Relaxed structures from a DFT study of interstitial Co in BP (F-43m)

They can include metastable forms and reference structures, such as a clean host or a free molecule. Learned potentials proposed many of the starting structures, and made any amorphous part.

A periodic cell (B27CoP27, charge -1), relaxed in HSE06:
55
Lattice="-6.8043 0 6.8043 0 6.8043 6.8043 -6.8043 6.8043 0" pbc="T T T"
B -2.278 2.278 0.023
B -4.546 4.544 0.023
B -6.814 6.814 0.022
B -2.278 0.011 2.289
B -4.547 2.276 2.288
B -0.01 2.279 2.289
B -6.815 4.544 2.289
B -2.278 4.546 2.288
B -4.546 6.812 2.29
P -3.413 3.411 3.414
P -5.683 5.682 3.413
P -7.946 7.946 3.413
B -4.547 0.014 4.557
B -6.81 2.278 4.558
B -4.547 4.546 4.557
B -0.014 4.545 4.557
B -9.056 4.575 4.611
B -6.816 6.813 4.558
B -2.278 6.809 4.558
B -4.574 9.048 4.616
B -9.082 9.081 4.557
P -5.681 3.41 5.685
P -7.95 5.68 5.677
P -3.41 5.68 5.685
P -10.219 7.947 5.684
P -5.682 7.946 5.678
P -7.947 10.217 5.684
B -4.546 2.279 6.822
B -2.279 4.544 6.822
B -6.819 4.552 6.818
B -9.076 6.811 6.819
B -4.554 6.817 6.818
B -6.813 9.074 6.819
P -7.946 3.412 7.947
P -10.217 5.682 7.948
P -5.689 5.688 7.935
P -7.942 7.941 7.937
P -3.412 7.945 7.947
P -10.217 10.216 7.924
P -5.684 10.215 7.947
P -12.481 7.952 7.953
P -7.952 12.48 7.952
B -4.605 4.611 9.059
B -6.815 6.814 9.079
B -9.025 9.022 9.063
P -7.946 5.682 10.22
P -10.208 7.92 10.213
P -5.684 7.946 10.22
P -12.511 10.227 10.211
Co -10.229 10.214 10.151
P -7.923 10.206 10.212
P -10.227 12.513 10.21
P -7.951 7.95 12.484
P -10.217 10.214 12.514
P -12.482 12.48 12.483

A periodic cell (B27CoP27, charge +3), relaxed in HSE06 with forces of up to 0.11 eV/Å left:
55
Lattice="-6.8043 0 6.8043 0 6.8043 6.8043 -6.8043 6.8043 0" pbc="T T T"
B -0.025 2.232 2.216
B -2.282 4.518 2.249
B -4.565 6.773 2.212
P -3.412 3.39 3.39
P -5.671 5.659 3.399
P -7.945 7.935 3.4
B -2.278 2.265 4.518
B -4.538 4.523 4.519
B -0.019 4.539 4.532
B -6.801 6.803 4.503
B -2.261 6.776 4.535
B -4.637 8.958 4.51
B -9.036 4.587 4.561
P -5.677 3.39 5.647
P -10.217 7.932 5.646
P -7.905 5.703 5.683
P -3.414 5.652 5.664
P -5.694 7.918 5.716
P -7.953 10.194 5.663
B -4.557 2.246 6.772
B -6.811 4.513 6.772
B -2.259 4.543 6.787
B -9.096 6.796 6.772
B -4.528 6.788 6.795
B -0.013 6.789 6.792
B -2.272 9.03 6.792
B -6.822 9.079 6.795
B -4.577 11.332 6.791
P -7.946 3.402 7.924
P -10.205 5.655 7.921
P -5.699 5.675 7.916
P -12.486 7.922 7.91
P -7.938 7.908 7.916
P -3.415 7.928 7.947
P -10.225 10.19 7.86
P -5.683 10.191 7.945
P -7.947 12.466 7.928
B -4.575 4.569 9.007
B -2.263 6.801 9.047
B -9.046 9.031 8.998
B -6.809 11.347 9.045
B -6.818 6.791 9.067
B -4.548 9.062 9.065
P -7.951 5.653 10.194
P -10.229 7.834 10.208
P -5.684 7.928 10.194
P -12.561 10.193 10.197
P -7.879 10.194 10.214
P -10.224 12.538 10.208
Co -10.233 10.145 10.262
B -4.571 6.804 11.34
B -6.808 9.039 11.342
P -7.944 7.916 12.471
P -12.494 12.468 12.471
P -10.168 10.241 12.557

A periodic cell (B27CoP27, charge +3, net moment 2 μB), relaxed in HSE06 with forces of up to 0.15 eV/Å left:
55
Lattice="-6.8043 0 6.8043 0 6.8043 6.8043 -6.8043 6.8043 0" pbc="T T T"
B -2.251 2.25 0.003
B -4.553 4.551 0.003
B -2.25 0.013 2.239
B -0.015 2.248 2.24
B -6.79 4.552 2.239
B -4.554 6.787 2.24
P -3.402 3.401 3.408
P -5.668 5.665 3.413
P -7.941 7.939 3.413
B -4.552 0.014 4.547
B -6.789 2.252 4.546
B -2.271 2.269 4.528
B -4.533 4.531 4.528
B -0.014 4.549 4.546
B -6.805 6.802 4.515
B -2.252 6.787 4.547
B -9.011 4.596 4.554
B -4.598 9.009 4.554
P -5.666 3.403 5.676
P -7.916 5.691 5.718
P -3.403 5.664 5.676
P -10.205 7.941 5.677
P -5.693 7.913 5.717
P -7.942 10.203 5.676
B -4.551 2.252 6.788
B -6.799 4.524 6.8
B -2.254 4.548 6.788
B -9.082 6.807 6.8
B -4.525 6.798 6.8
B -6.809 9.081 6.799
P -5.683 5.683 7.939
P -12.478 7.932 7.937
P -7.924 7.923 7.94
P -10.206 10.205 7.86
P -7.934 12.477 7.936
P -7.939 3.404 7.951
P -10.203 5.666 7.951
P -3.405 7.939 7.951
P -5.669 10.201 7.951
B -4.563 4.561 9.018
B -9.046 9.043 9.019
B -9.073 4.534 9.067
B -6.804 6.803 9.077
B -4.535 9.072 9.067
P -7.94 5.666 10.215
P -10.219 7.841 10.22
P -5.668 7.939 10.214
P -12.567 10.191 10.22
P -7.846 10.217 10.221
P -10.194 12.568 10.221
Co -10.207 10.205 10.256
P -7.934 7.933 12.482
P -12.478 12.477 12.482
P -10.206 10.205 12.587
B -6.804 6.802 13.602

A periodic cell (B27CoP27, charge +1, net moment 2 μB), relaxed in DD-RSH-CAM with forces of up to 0.12 eV/Å left:
55
Lattice="-6.8043 0 6.8043 0 6.8043 6.8043 -6.8043 6.8043 0" pbc="T T T"
B -2.244 0.025 2.248
B -6.779 4.558 2.248
B -4.524 2.28 2.263
P -3.39 3.412 3.385
P -5.659 5.679 3.385
P -7.927 7.949 3.385
B -4.542 0.029 4.545
B -6.775 2.261 4.545
B -2.259 2.279 4.526
B -4.524 4.543 4.525
B -6.793 6.814 4.522
B -9.022 4.587 4.576
B -4.565 9.039 4.576
P -5.657 3.412 5.654
P -7.909 5.697 5.669
P -3.393 5.676 5.653
P -5.678 7.929 5.67
P -10.194 7.95 5.654
P -7.93 10.214 5.653
B -6.794 0.008 6.801
B -9.045 2.261 6.814
B -4.54 2.263 6.782
B -6.795 4.539 6.795
B -11.346 4.561 6.815
B -2.242 4.56 6.781
B -9.067 6.812 6.794
B -4.519 6.815 6.795
B -6.792 9.088 6.795
P -10.195 10.216 7.83
P -7.927 3.411 7.924
P -10.194 5.679 7.924
P -5.678 5.698 7.898
P -12.465 7.946 7.922
P -7.908 7.928 7.898
P -3.393 7.949 7.924
P -5.659 10.214 7.924
P -7.927 12.484 7.924
B -4.574 4.596 9.018
B -9.012 9.03 9.018
B -6.806 2.265 9.052
B -9.062 4.544 9.066
B -11.343 6.799 9.052
B -6.794 6.812 9.068
P -7.928 5.678 10.188
P -10.187 7.855 10.19
P -5.66 7.948 10.187
P -12.553 10.224 10.191
Co -10.195 10.217 10.177
P -7.837 10.207 10.189
P -10.203 12.577 10.19
B -6.811 4.562 11.35
B -9.044 6.794 11.35
P -7.924 7.945 12.461
P -12.465 12.487 12.461
P -10.197 10.214 12.552

A periodic cell (B27CoP27, net moment 1 μB), relaxed in DD-RSH-CAM with forces of up to 0.21 eV/Å left:
55
Lattice="-6.8043 0 6.8043 0 6.8043 6.8043 -6.8043 6.8043 0" pbc="T T T"
B -2.254 0.018 2.249
B -6.778 4.557 2.247
B -4.525 2.278 2.261
P -3.391 3.411 3.386
P -5.656 5.683 3.383
P -7.93 7.944 3.383
B -4.53 0.022 4.541
B -6.776 2.265 4.545
B -2.258 2.277 4.527
B -4.525 4.544 4.527
B -6.793 6.814 4.526
B -9.027 4.579 4.58
B -4.559 9.047 4.579
P -5.654 3.411 5.66
P -7.917 5.688 5.66
P -3.394 5.676 5.656
P -10.193 7.95 5.657
P -5.669 7.939 5.66
P -7.933 10.215 5.659
B -6.794 0.008 6.797
B -9.058 2.268 6.804
B -4.529 2.268 6.789
B -6.795 4.546 6.795
B -11.333 4.554 6.804
B -2.254 4.554 6.789
B -9.059 6.812 6.796
B -4.527 6.814 6.796
B -6.792 9.081 6.795
P -7.931 3.411 7.917
P -10.194 5.679 7.92
P -5.671 5.689 7.91
P -12.463 7.946 7.921
P -7.915 7.937 7.91
P -3.393 7.948 7.92
P -10.195 10.215 7.867
P -5.655 10.215 7.917
P -7.928 12.485 7.922
B -4.566 4.59 9.028
B -9.021 9.037 9.029
B -6.807 2.265 9.051
B -9.062 4.545 9.065
B -11.333 6.805 9.054
B -6.793 6.813 9.065
P -7.931 5.682 10.191
P -10.189 7.883 10.188
P -5.656 7.945 10.191
P -12.547 10.219 10.191
Co -10.195 10.218 10.169
P -7.844 10.212 10.191
P -10.202 12.549 10.188
B -6.811 4.557 11.349
B -9.057 6.8 11.346
P -7.928 7.947 12.458
P -10.195 10.215 12.515
P -12.462 12.484 12.458

A periodic cell (B27CoP27, charge -1), relaxed in DD-RSH-CAM with forces of up to 0.10 eV/Å left:
55
Lattice="-6.8043 0 6.8043 0 6.8043 6.8043 -6.8043 6.8043 0" pbc="T T T"
B -2.278 2.278 0.022
B -4.547 4.545 0.023
B -6.814 6.814 0.021
B -2.276 0.012 2.288
B -4.547 2.276 2.287
B -0.012 2.278 2.288
B -6.813 4.545 2.288
B -2.278 4.546 2.288
B -4.548 6.811 2.289
P -3.413 3.412 3.414
P -5.683 5.681 3.412
P -7.946 7.946 3.412
B -4.547 0.015 4.557
B -6.809 2.278 4.558
B -4.547 4.546 4.558
B -0.016 4.545 4.557
B -9.058 4.572 4.605
B -6.816 6.813 4.559
B -2.278 6.808 4.558
B -9.082 9.081 4.558
B -4.572 9.052 4.609
P -5.681 3.41 5.684
P -7.951 5.678 5.677
P -3.409 5.68 5.684
P -10.22 7.948 5.684
P -5.681 7.948 5.678
P -7.948 10.218 5.684
B -4.546 2.279 6.823
B -2.279 4.544 6.822
B -6.818 4.552 6.82
B -9.077 6.812 6.82
B -4.553 6.816 6.82
B -6.813 9.075 6.821
P -7.947 3.41 7.947
P -10.218 5.681 7.947
P -5.685 5.684 7.939
P -7.946 7.944 7.941
P -3.411 7.946 7.946
P -10.217 10.216 7.923
P -5.683 10.216 7.947
P -12.482 7.951 7.952
P -7.951 12.481 7.951
B -4.599 4.603 9.066
B -6.815 6.814 9.08
B -9.032 9.029 9.069
P -7.947 5.681 10.22
P -10.21 7.915 10.212
P -5.683 7.946 10.219
P -12.516 10.225 10.21
Co -10.228 10.215 10.155
P -7.918 10.207 10.212
P -10.225 12.517 10.209
P -7.951 7.95 12.482
P -10.217 10.214 12.515
P -12.482 12.48 12.482

A periodic cell (B27CoP27, charge +3), relaxed in DD-RSH-CAM with forces of up to 0.12 eV/Å left:
55
Lattice="-6.8043 0 6.8043 0 6.8043 6.8043 -6.8043 6.8043 0" pbc="T T T"
B -0.023 2.239 2.219
B -2.28 4.521 2.246
B -4.561 6.775 2.219
P -3.41 3.391 3.393
P -5.672 5.659 3.397
P -7.944 7.934 3.398
B -2.279 2.261 4.514
B -4.54 4.522 4.515
B -0.025 4.538 4.532
B -6.806 6.799 4.501
B -2.265 6.775 4.532
B -4.632 8.97 4.519
B -9.034 4.58 4.556
P -5.676 3.391 5.656
P -7.912 5.694 5.687
P -3.415 5.651 5.667
P -10.215 7.932 5.656
P -5.695 7.915 5.712
P -7.954 10.191 5.667
B -4.556 2.247 6.771
B -6.814 4.515 6.776
B -2.258 4.544 6.781
B -9.092 6.792 6.775
B -4.535 6.788 6.791
B -0.013 6.79 6.786
B -2.273 9.036 6.793
B -6.821 9.073 6.792
B -4.572 11.331 6.791
P -7.946 3.396 7.931
P -10.21 5.657 7.928
P -5.699 5.673 7.92
P -12.488 7.921 7.918
P -7.938 7.909 7.92
P -3.413 7.928 7.945
P -10.222 10.192 7.851
P -5.681 10.194 7.944
P -7.946 12.465 7.933
B -4.577 4.564 8.998
B -2.266 6.803 9.044
B -9.045 9.033 8.995
B -6.804 11.342 9.045
B -6.819 6.791 9.059
B -4.546 9.061 9.061
P -7.951 5.655 10.199
P -10.227 7.834 10.208
P -5.683 7.926 10.197
P -12.57 10.19 10.205
Co -10.235 10.16 10.248
P -7.87 10.195 10.208
P -10.22 12.542 10.208
B -4.563 6.808 11.337
B -6.801 9.046 11.338
P -7.947 7.921 12.468
P -12.489 12.466 12.469
P -10.184 10.225 12.565

A periodic cell (B27CoP27, charge +3, net moment 2 μB), relaxed in DD-RSH-CAM:
55
Lattice="-6.8043 0 6.8043 0 6.8043 6.8043 -6.8043 6.8043 0" pbc="T T T"
B -2.251 2.25 0.01
B -4.553 4.55 0.01
B -2.25 0.017 2.247
B -0.018 2.248 2.246
B -6.787 4.552 2.246
B -4.554 6.784 2.247
B -4.534 2.269 2.267
B -2.27 4.531 2.267
P -3.402 3.4 3.406
P -5.668 5.666 3.408
P -7.94 7.939 3.408
B -2.27 2.269 4.531
B -4.534 4.532 4.531
B -6.804 6.802 4.523
B -4.554 0.018 4.551
B -6.786 2.249 4.551
B -9 4.607 4.568
B -0.018 4.552 4.551
B -2.25 6.782 4.551
B -4.609 8.997 4.568
P -5.667 3.401 5.672
P -7.91 5.696 5.719
P -3.404 5.664 5.672
P -10.205 7.941 5.672
P -5.698 7.909 5.719
P -7.941 10.203 5.672
B -4.553 2.25 6.786
B -6.799 4.522 6.806
B -2.251 4.551 6.786
B -9.085 6.807 6.806
B -4.524 6.798 6.806
B 0 6.802 6.803
B -6.809 9.083 6.806
P -10.206 10.204 7.839
P -7.94 3.402 7.946
P -10.204 5.666 7.947
P -5.691 5.691 7.928
P -12.477 7.933 7.936
P -7.918 7.914 7.928
P -3.404 7.939 7.947
P -5.669 10.203 7.946
P -7.936 12.476 7.936
B -4.573 4.572 9.009
B -9.036 9.032 9.009
B -6.804 6.803 9.083
P -7.941 5.665 10.209
P -10.219 7.829 10.22
P -5.667 7.941 10.209
P -12.579 10.193 10.219
Co -10.206 10.205 10.249
P -7.834 10.216 10.219
P -10.193 12.581 10.221
P -7.936 7.933 12.479
P -12.477 12.476 12.479
P -10.206 10.205 12.585
